DFT results

Crystal	Space group	System	lab value	Theory	Remark	Result
tetragonal Al₂Si	I4/mmm	-	-	DFT-PBEsol	-	calculated bandgap 0.00 eV
Na2CuCl3	P-3m1	at 12 GPa	-	PET-MAD-S 1.6 (machine-learned potential)	-	average volume per atom 16.3 A^3/atom
rhombohedral Li₂MnO₈V₃	R3m	at 8 GPa	-	DFT-PBE	-	a 5.709 angstrom; c-axis length 14.45 angstrom; ρ_calc 4.270 g/cm³; average nearest-neighbour interatomic distance 1.912 angstrom; shortest center-to-vertex distance in the Li coordination polyhedron 1.872 angstrom; longest Li–neighbour distance in the first coordination sphere 2.051 angstrom
tetragonal Cu₂Hg₃Pt₃	P4mm	+0.5% biaxial strain in the (001) plane	-	DFT-PBEsol	-	average volume per atom 16.3 A^3/atom
orthorhombic ErNbO₄ (erbium niobate)	Cmmm	-	-	DFT-PBEsol	-	largest atomic spin magnetic moment 2.868 μB
hexagonal Ag₂In	P6₃/mmc	-	-	DFT-PBEsol	-	formation enthalpy -0.03 eV atom⁻¹
hexagonal BiFTe	P6₃mc	-	-	PBE+D3(BJ)	-	electron effective mass 0.27 m₀
orthorhombic AgNbO₃ (silver niobate)	Cmcm	-0.5% uniaxial strain along [001]	unstrained AgNbO3 (perovskite type): density = 6.782 g/cm³ (X-ray cell volume)	DFT-PBEsol	-	a 7.746 angstrom; cell parameter along the b axis 7.840 angstrom; c-axis length 7.806 angstrom; ρ_calc 6.972 g/cm³; average nearest-neighbour interatomic distance 2.074 angstrom; shortest center-to-vertex distance in the Ag coordination polyhedron 2.340 angstrom
orthorhombic ordered Al₀.₇₅In₀.₂₅P	Amm2	+2.25% uniaxial strain along [100]	-	DFT-PBE	-	energy difference ΔE with respect to the unstrained lattice 3.737 meV atom⁻¹; applied uniaxial stress (σ > 0 for tension) 2.410 GPa
trigonal Te	P3221	-	bulk modulus = 23.02 GPa (hexagonal)	DFT-r2SCAN	-	B_0 16 GPa
insoluble anhydrite (calcium sulfate)	-	-1.5% biaxial strain in the (010) plane	-	HSE06@PBE	-	calculated minimum direct band gap 8.716 eV
cubic Co (cobalt)	Fm3̄m	spins alternating (001) planes	Co (cubic close-packed (fcc), nanocrystalline, Fm-3m): ordered moment = 1.8 μB (film, 21.6 nm, for Co, 300 K, SQUID magnetometry)	DFT-PBEsol	-	density of states within about 0.4 eV of the Fermi energy 2.166 states/eV per atom; largest atomic spin magnetic moment 0.000 μB; E − E(FM start) 129.5 meV per Co atom
monoclinic CrMo₅N₈W₂	Pm	-2% uniaxial strain along [010]	-	DFT-PBEsol	-	average volume per atom 9.6 A^3/atom
tetragonal NbO₆Pb₂Ti	P4/mmm	-	-	SevenNet-l3i5 (machine-learned potential)	-	B_0 161 GPa
rhombohedral BTO	R3m	-	volume = 12.84 Å³/atom (diffraction)	PET-OMat-S (machine-learned potential)	-	average volume per atom 13.6 A^3/atom
trigonal ordered Ga₁.₅Al₁.₅N₂Sb	P3m1	-	-	rev-vdW-DF2	-	average volume per atom 15.7 A^3/atom
Ti3TlC	Pm-3m	-	-	DFT-PBEsol	-	density of states within about 0.2 eV of the Fermi energy 0.804 states/eV per atom
CdZnTe2	R3m	-3.6% biaxial strain in the (0001) plane	-	bond-order (force field)	without LO-TO splitting	ω_max(Γ) 240 1/cm
hexagonal AuPt	P6̄m2	+2.25% biaxial strain in the (0001) plane, other dimensions held	-	revPBE	doubtful	density of states within about 0.2 eV of the Fermi energy 0.589 states/eV per atom
tetragonal InN₅Sc₂Y₂	I4/mmm	-1.6% biaxial strain in the (001) plane	-	DFT-PBEsol	-	a 3.272 angstrom; c-axis length 23.43 angstrom; ρ_calc 5.994 g/cm³; average nearest-neighbour interatomic distance 2.285 angstrom; shortest center-to-vertex distance in the Y coordination polyhedron 2.314 angstrom; longest Y–neighbour distance in the first coordination sphere 2.539 angstrom
trigonal C₃CrNbTa	P3m1	-	-	MACE-MPA-0 (machine-learned potential)	-	min. optical phonon freq. at Γ (imag. as negative) 97.59 1/cm
rock-salt TiN	Fm-3m	-2% uniaxial strain along [001]	-	DFT-PBE	-	total DOS at the Fermi energy 0.398 states/eV per atom; ⟨v_F⟩ 7.376 10⁵ m/s
orthorhombic Hf₂NbO₈Zr	Pmm2	+0.75% biaxial strain in the (001) plane	-	DFT-PBE	-	energy difference ΔE with respect to the unstrained lattice 2.013 meV atom⁻¹; ⟨σ_∥⟩ (tension positive) 4.111 GPa
rhombohedral BiSbTe₃	R3m	-2.25% biaxial strain in the (0001) plane, other dimensions held	-	DFT-HSE06	-	calculated bandgap 0.32 eV
hexagonal ordered Hf₀.₅Zr₀.₅N	P6̄m2	+2.4% uniaxial strain along [0001]	-	DFT-PBE	-	average volume per atom 12.1 A^3/atom
rhombohedral C₂NbSc	R3̄m	-0.5% biaxial strain in the (0001) plane	-	DFT-PBE	-	ε_zz (z normal to the (0001) plane) 0.292 %
monoclinic CMoNNb	Pm	-	-	DFT (LDA)	-	density of states within about 0.2 eV of the Fermi energy 0.537 states/eV per atom
monoclinic Se₈Sn₃Ta	P2/m	-0.5% biaxial strain in the (010) plane	-	DFT (LDA)	-	density of states within about 0.4 eV of the Fermi energy 0.238 states/eV per atom
cubic ordered Rb₀.₅Li₀.₅TaO₃	Fm3̄m	-	-	DFT-PBEsol	-	a 7.964 angstrom; ρ_calc 7.235 g/cm³; average nearest-neighbour interatomic distance 2.156 angstrom; shortest center-to-vertex distance in the Li coordination polyhedron 2.816 angstrom; longest Li–neighbour distance in the first coordination sphere 2.816 angstrom
rhombohedral ordered Cd₀.₈Hg₀.₂Te	R3m	-	-	DFT-PBEsol	-	C33 69.09 GPa; C44 12.53 GPa; ν_H 0.347; longitudinal wave velocity of the polycrystalline aggregate 3.173 km/s; polycrystalline shear wave velocity 1.537 km/s; Debye characteristic temperature from elastic data 157.2 K
monoclinic ordered In₀.₅Ga₀.₅Se₀.₅Te₀.₅	C2	-	-	revPBE	doubtful: it includes the strain energy of another functional's geometry	formation enthalpy -0.35 eV atom⁻¹
monoclinic AgCu₇O₄	P2/m	-	-	HSEsol	-	calculated minimum direct band gap 1.832 eV